First-principles data

Crystal  Space group  Case  Method  Remark  Calculated direct gap E_g,dir [eV]  measured
tausonite (O3SrTi)  -  +1% [110] uniaxial strain  PW91  -  2.067  unstrained O3SrTi (perovskite, Pm-3m): smallest direct gap = 3.75 eV (ellipsometry)
Na3Li2F5  R-3m  +4.5% uniaxial strain along [0001]  TPSS  -  7.013  -
HfTiZr2O8 (hafnium titanium zirconium oxide)  Immm, orthorhombic  -  r²SCAN  -  3.048  -
N8Pb3Si3  C2, monoclinic  at the lattice parameters of Ge3Si3N8  PBEsol  -  1.161  -
C6Si5Ti  P3m1, trigonal  -  PBEsol  -  1.229  -
HfTiS4  P-3m1  -1% biaxial strain in the (0001) plane  HSE06  -  1.266  -
Li2TaNbO6  P4mm  -  PBE0@PBE  -  5.279  -
InGa2AlP4 (indium gallium aluminum phosphide)  Amm2, orthorhombic  -3% biaxial (100) strain at constant perpendicular cell length  GW (G0W0@PBE)  -  1.759  -
MgZn2O3  R3  at 15 GPa  HSE06@PBE  -  3.635  MgZn2O3 (alloy, P63mc): band gap = 3.99 eV (film, optical transmission)
W2MoO9 (tungsten molybdenum oxide)  Cmmm, orthorhombic  under biaxial strain of +1.5% in the (100) plane  HSE06@PBE  -  2.600  -
Ca2AsCl  P3m1  -  LDA  -  1.591  -
ordered Hf0.5Zr0.5O2  P2_1/c, monoclinic  -  LDA  -  3.577  -
ordered Mg0.5Zn0.5Te  P3m1, trigonal  under biaxial strain of +1.2% in the (0001) plane  PBEsol  -  1.319  -
TiMoSTe3  P3m1  -  GW (G0W0@PBE)  doubtful: the step to a band edge, which was taken from another method's bands, may not hold here  0.815  -
MgScS2I  I-4m2  -  PBE  -  1.998  -
ordered In0.5Al0.5N  P3m1, trigonal  -  PBEsol  -  0.928  In0.5Al0.5N (alloy, wurtzite, P63mc): optical gap = 2.56 eV (film, sputtered on sapphire, degenerate n-type 10^20-10^21 cm-3, Burstein-Moss shifted)
WS2 (tungsten sulfide)  -  freestanding sheet  PBE  -  1.950  -
Sc2GaAlO6 (scandium gallium aluminum oxide)  Cm, monoclinic  -  B3LYP  -  4.945  -
CaTiO3 (calcium titanium oxide)  R3m, rhombohedral  at the lattice parameters of SrTiO3  GW (G0W0@LDA)  -  4.897  unstrained CaTiO3 (orthorhombic perovskite, Pnma): smallest direct gap = 3.5 eV (Gamma-Gamma, approximate)
GePdPtSiTi2  Pmm2, orthorhombic  -  GW (G0W0@PBE)  -  1.074  -
K2Te (potassium telluride)  Fm-3m, cubic  under an applied pressure of 4 GPa  HSE06  -  3.476  -
K2NbO6Sb  P4/mmm, tetragonal  -  HSE06@PBE  -  2.961  -
Cs4Au6S5  P31m  -  HSE06  -  3.239  -
Si2GeO6  C222  at 20 GPa  HSE06@PBE  -  5.411  -
LiBiZr2Se6 (lithium bismuth zirconium selenide)  Pmm2, orthorhombic  under an applied pressure of 2 GPa  GLLB-SC  -  1.556  -
Y2ScInN4 (yttrium scandium indium nitride)  Cm, monoclinic  -  PBE0+D3(BJ)-ATM  -  3.026  -
GeSiS2Se2  C2  +1% uniaxial strain along [001], other dimensions held  HSE06@PBE  -  2.689  -
antifluorite Rb2S  -  -  HSE06@PBE  -  3.248  -
InAl5N6 (indium aluminum nitride)  P3m1, trigonal  sheared by +5.4% between the [1-100] and [11-20] axes  HSE06@PBE  -  2.466  -
fluorite CdF2  -  +2% biaxial (111) strain at constant perpendicular cell length  AM05  -  3.263  unstrained CdF2 (Fm-3m): smallest direct gap = 8.7 eV
NaNbO3 (sodium niobium oxide)  R3m, rhombohedral  -  HSE06  -  4.838  NaNbO3 (Pbcm): smallest direct gap = 4.45 eV (295 K, spectroscopic ellipsometry)
Zn2Ge2AsP3  C2  at 3 GPa  PBE+D3  -  1.243  -